| formula | space group | case | method | remark | result | expt. |
|---|---|---|---|---|---|---|
| orthorhombic PbSrO$_{3}$ | - | structure relaxed at the r²SCAN level | PBE0 | - | calculated direct gap E$_{g}$^dir 2.04 eV | band gap = 1.76 eV (optical) |
| trigonal CoBr$_{2}$ | P$\bar{3}$m1 | - | MS2 | - | mean atomic volume 26.2 A^3/atom | - |
| orthorhombic CsSCN | Pnma | - | revPBE+D3 | - | ΔH$_{f}$ -0.48 eV per atom | formation enthalpy = -0.542 eV/atom (298 K, thiocyanate) |
| cubic CaRbF$_{3}$ | - | - | PBE0 | - | elastic stiffness c33 109 GPa; elastic stiffness c44 20.8 GPa; elastic stiffness c66 20.8 GPa | - |
| AlB2-type MnB2 | P6/mmm | - | DFT-PBEsol | - | compressional wave velocity v$_{p}$ 9.37 km/s; shear sound velocity 5.63 km/s; Debye temperature 942 K | Debye temperature = 630 K (calorimetric, low temperature, acoustic modes only convention, low-temperature heat capacity) |
| rock-salt YbS | Fm-3m | - | r²SCAN0 | of the electrons alone, at long wavelengths | index of refraction (n) 2.41; birefringence 0.000 | - |
| η-Ni$_{2}$Ti$_{4}$O | - | - | DFT-HSE06 | - | mean atomic volume 12.8 A^3/atom | volume = 12.98 Å³/atom (diffraction) |
| monoclinic Sn$_{2}$P$_{2}$Se$_{6}$ | P2$_{1}$/c | - | HSE06, corrected for spin-orbit coupling | - | ΔH$_{f}$ -0.27 eV per atom | - |
| KOH | P21/c | - | DFT (LDA) | - | mean atomic volume 12.2 A^3/atom | volume = 14.04 Å³/atom (diffraction) |
| monoclinic Pr$_{2}$Te$_{4}$O$_{11}$ | C2/c | - | DFT-r2SCAN | 4f levels left out | calculated energy gap 3.84 eV | - |
| orthorhombic Cd$_{2}$SiO$_{4}$ | Fddd | - | r²SCAN+rVV10 | - | elastic stiffness c33 298 GPa; elastic stiffness c44 23.5 GPa; elastic stiffness c66 43.2 GPa | - |
| rocksalt CsH | - | - | r²SCAN+D4 | - | a 6.303 Å | a = 6.39 Å (powder, 300 K) |
| antifluorite Rb$_{2}$O | - | - | vdW-DF2 | - | ΔH$_{f}$ -1.21 eV per atom | formation enthalpy = -78.9 kcal/mol (marked doubtful in source) |
| ferberite (FeWO4) | P2/c | - | optB88-vdW | - | ΔH$_{f}$ -2.03 eV per atom | formation enthalpy = -1155 kJ/mol (298 K) |
| cubic SiP$_{2}$O$_{7}$ | Pa$\bar{3}$ | - | HSE06+D3 | - | calculated energy gap 8.11 eV | - |
| B20 CoSi | - | - | DFT-r2SCAN | - | ΔH$_{f}$ -0.47 eV per atom | formation enthalpy = -24 kcal/mol (FeSi type) |
| cubic InLi | Fd$\bar{3}$m | - | vdW-DF2 | - | mean atomic volume 22.7 A^3/atom | volume = 19.53 Å³/atom (diffraction) |
| tetragonal In$_{2}$HgSe$_{4}$ | I$\bar{4}$ | - | HSE06, corrected for spin-orbit coupling | - | ΔH$_{f}$ -0.59 eV per atom | - |
| orthorhombic GaPd$_{2}$ | Pnma | - | DFT-PBE | - | ΔH$_{f}$ -0.63 eV per atom | formation enthalpy = -193.2 kJ/mol (powder, direct synthesis calorimetry) |
| monoclinic WK$_{2}$O$_{4}$ | C2/m | - | revTPSS | - | a 12.501 Å; lattice constant b 6.196 Å; c 7.627 Å; crystallographic angle β 116.17 deg | a = 12.39, b = 6.105, c = 7.56 Å (crystal structure determination, on the paper's own axes) |
| hexagonal Ti$_{5}$Si$_{3}$ | - | - | revPBE | - | bulk modulus B 134 GPa | bulk modulus = 140 GPa (single crystal, Hill average of elastic constants measured by resonance) |
| brucite MgO$_{2}$H$_{2}$ | P$\bar{3}$m1 | - | PET-OMat (a learned potential that was trained on PBE), at its own relaxed structure and not DFT's | - | ΔH$_{f}$ -1.73 eV per atom | formation enthalpy = -924.2 kJ/mol (298 K, crystalline) |
| Pb2VO2(SeO3)2Cl | P21 | - | DFT-PBEsol | - | mean atomic volume 15.6 A^3/atom | volume = 15.75 Å³/atom (293 K, diffraction) |
| AlN | - | structure relaxed at the r²SCAN level | B3LYP | - | calculated direct gap E$_{g}$^dir 6.22 eV | band gap = 6.1 eV |